Calculated properties

| Compound | Space group | System | Functional | Remark | Result | measured |
|---|---|---|---|---|---|---|
| InIr2Sr2Si | P4mm | - | r2SCAN meta-GGA | - | basal-plane resistivity due to electron-phonon scattering at room temperature 42.82 uOhm cm; ρph(300 K) along c 36.84 uOhm cm; λ 0.301; electronic MFP λe (T = 300 K) 6.186 nm | - |
| Cr2V | I4/mmm | - | DFT-LDA | - | mean atomic volume 11.3 Å³ per atom | - |
| Cu3Au-type Pt3Mn | - | (110) in-plane biaxial strain of +1.6% | DFT (PBEsol) | without LO-TO splitting | maximum zone-center phonon frequency (no LO-TO splitting) 209 cm^-1 | - |
| AlAgS2 | P3m1 | - | optB88-vdW | - | calculated band gap Eg 1.61 eV | AlAgS2 (chalcopyrite, I-42d): band gap = 3.13 eV |
| BaSrAg2SbAs | C2/m | - | PET-MAD-S 1.6+D3(BJ) (machine-learned potential) | - | Voigt–Reuss–Hill shear modulus 32.27 GPa; Hill Young's modulus EH 79.31 GPa; highest Γ-point phonon frequency of the simulation cell 173.4 cm^-1; BaSrAg2Sb2–BaSrAg2As2 mixing energy (P-3m1 endmembers as reference) 9.568 meV per atom; VRH Poisson's ratio 0.229; polycrystalline longitudinal elastic wave velocity vl 3.780 km/s | - |
| RhPt5 | P-62m | - | r2SCAN meta-GGA | - | mean atomic volume 15.1 Å³ per atom | - |
| LiPt4Cd3 | I4/mmm | - | r2SCAN meta-GGA | - | mean atomic volume 16.2 Å³ per atom | - |
| Mg2H2O3 | P-3m1 | uniaxial strain ε = -3% along [11-20] | rVV10 | - | mean atomic volume 8.5 Å³ per atom | - |
| AgInTe2 | I-42d | - | r2SCAN meta-GGA | - | lattice constant a 6.519 Å; c 12.83 Å; theoretical density 5.819 g/cm3; average nearest-neighbor distance 2.803 Å | a = 6.42, c = 12.59 Å (chalcopyrite, 298 K), density = 6.12 g/cm³ (chalcopyrite, X-ray) |
| Al3IrCa3Si2 | P-62m | - | r2SCAN meta-GGA | doubtful | N(E) within ~0.2 eV of EF 0.656 states/eV per atom | - |
| PdLaSi | P-6m2 | - | AM05 | - | N(E) within ~0.2 eV of EF 0.801 states/eV per atom; Fermi velocity averaged over the Fermi surface 3.603 10⁵ m/s | - |
| O1-NiO2 | - | - | DD-PBE0 | - | calculated band gap Eg 2.20 eV | - |
| stannite Cu2HgGeTe4 | I-42m | on the lattice of Cu2HgSnTe4 | r2SCAN meta-GGA | without LO-TO splitting | maximum zone-center phonon frequency (no LO-TO splitting) 205 cm^-1 | - |
| zinc-blende BAs | - | - | DFT-LDA | without LO-TO splitting | maximum zone-center phonon frequency (no LO-TO splitting) 704 cm^-1 | highest zone-centre phonon = 698 cm⁻¹ (zinc blende, single crystal, 294 K, Raman spectroscopy) |
| MgOCl | C2/m | - | HSE06+D3 | - | calculated min. direct gap 5.364 eV | - |
| bcc Mo | - | (110) in-plane biaxial strain of -0.8% | r²SCAN+D3(BJ) | - | N(E) within ~0.2 eV of EF 0.568 states/eV per atom; Fermi velocity averaged over the Fermi surface 8.445 10⁵ m/s; polarization-averaged intraband plasma energy 8.907 eV; bulk resistivity × MFP, directional mean 6.037 10⁻¹⁶ Ω m²; ΔE vs. the undeformed cell 3.068 meV per atom; average in-plane stress (σxx + σyy)/2 (tensile > 0) -4.075 GPa | Mo (Im-3m): product of resistivity and mean free path = 6.2 10⁻¹⁶ Ω m² (film, 295 K, by Fuchs' model, Fuchs-Sondheimer fit of resistivity against thickness); unstrained Mo (Im-3m): plasma energy = 7.5 eV |
| Co4Sc2BCSi2 | Amm2 | - | WC | - | N(E) within ~0.2 eV of EF 0.447 states/eV per atom | - |
| AgIrTe4 | P2/m | at 1 GPa | PET-OMAD-S (machine-learned potential) | - | mean atomic volume 25.1 Å³ per atom | - |
| Bi4YLa3 | Cmmm | - | WC | - | calculated band gap Eg 0.00 eV | - |
| CdBaCO3F2 | P63/m | - | SevenNet-0 (machine-learned potential) | - | ΔHf -2.30 eV atom⁻¹ | - |
| CSi3 | P-6m2 | +0.75% biaxial strain in the (0001) plane | DFT-LDA | - | N(E) within ~0.2 eV of EF 0.149 states/eV per atom | - |
| BiLiS2 | R-3m | (0001) in-plane biaxial strain of -0.75% | DFT-LDA | - | ΔE vs. the undeformed cell 0.927 meV per atom; average in-plane stress (σxx + σyy)/2 (tensile > 0) -0.870 GPa | - |
| Mg2SrN2 | P-3m1 | uniaxial strain ε = -1.5% along [1-100] | r2SCAN meta-GGA | - | mean transverse normal strain 0.332 % | - |
| NiScSi | P-62m | using the ScNiAl cell parameters | HSE12s | - | calculated band gap Eg 0.00 eV | - |
| GaAl2Co2Si | Imma | - | HISS | doubtful: the run may have ended in a false, metastable or unconverged electronic or spin state | net spin moment 0.01 Bohr magnetons per atom | - |
| Y3SbTe2 | Immm | - | r2SCAN meta-GGA | without LO-TO splitting | maximum zone-center phonon frequency (no LO-TO splitting) 183 cm^-1 | - |
| Mg4CdO5 | I-4m2 | shear strain of +2.25% between the [001] and [100] directions | DFT (PBEsol) | - | static relative permittivity 7.1 | - |
| BiZnI | Cmcm | uniaxial strain ε = -0.8% along [001] | r²SCAN+D3(BJ)-ATM | - | calculated min. direct gap 0.260 eV | - |
| RbCs2I3 | P-3m1 | using the Cs2RbBr3 cell parameters | HSE06 hybrid DFT | - | calculated band gap Eg 5.21 eV | - |
| Sc2Se2Te | Immm | - | DFT-LDA | - | Voigt–Reuss–Hill shear modulus 34.07 GPa; Hill Young's modulus EH 83.62 GPa; VRH Poisson's ratio 0.227; polycrystalline longitudinal elastic wave velocity vl 4.400 km/s; transverse sound velocity vt of the polycrystalline aggregate 2.614 km/s | - |
| MoZr2 | Fmmm | - | PET-OMAD-S (machine-learned potential) | - | mean atomic volume 19.6 Å³ per atom | - |
| PdIr2Zr | P4/mmm | - | DFT (PBEsol) | without LO-TO splitting | maximum zone-center phonon frequency (no LO-TO splitting) 217 cm^-1 | - |